Calculated properties

* MgHg4O5(116) slab in I-4m2, #119: r2SCAN+rVV10 surface energy 0.67 J/m²
* HgCd7Te8(331) slab in F-43m, #216: r2SCAN+rVV10 surface energy 0.45 J/m²
* Zr6Sb2N in Amm2, (120) surface: r2SCAN surface energy 1.21 J/m²
* Cr4Re(312) slab in I4/m, #87: r2SCAN surface energy 3.03 J/m²
* La2Co2Ag in Cmmm, #65: r2SCAN formation energy -0.09 eV per atom
* Aurivillius-phase calcium bismuth niobate(100) slab: r2SCAN surface energy 0.94 J/m²
* La3Ni3Sn in Cmcm, #63: r2SCAN magnetic moment 0.00 μB per atom
* Zn2TeS(11-3) slab in Cm, #8: r2SCAN surface energy 0.36 J/m²
* La2MgO2Se2 in P-4m2, #115: an estimate of Ce³⁺'s light (r2SCAN+U ΔSCF and a learned potential's force constants) estimated Stokes shift of Ce³⁺ 0.38 eV, estimated width of each of Ce³⁺'s two emission bands at 300 K 255 meV
* SmCoGa2 in Cmmm, #65: r2SCAN volume 18.6 Å³ per atom
* FeW23N48 in C222: r2SCAN calculated band gap 0.74 eV
* Tl2Cu2ZrTe4 in C222: HSE06 calculated least direct gap 1.59 eV, calculated band gap with spin-orbit coupling 0.82 eV
* PdSnSe in P2_13, #198, V_Se^{0} defect: r2SCAN+rVV10 change of the net moment by a vacancy 0.00 μB
* Na3Mg4InSi8O22F2 in P1, #1: a hybrid's calculation of manganese's light (HSE06 ΔSCF on r2SCAN+U's structure, scaled to measurement) energy of Mn²⁺'s emission 1.95 eV
* GdCuIn in P-62m, #189: r2SCAN magnetic moment 2.56 μB per atom
* VRu4Si3(100) slab in P4/mmm, #123: r2SCAN adsorption energy of H by r2SCAN -0.74 eV, adsorption energy of OOH by r2SCAN 2.363 eV, adsorption energy of H less that of OOH by r2SCAN -3.11 eV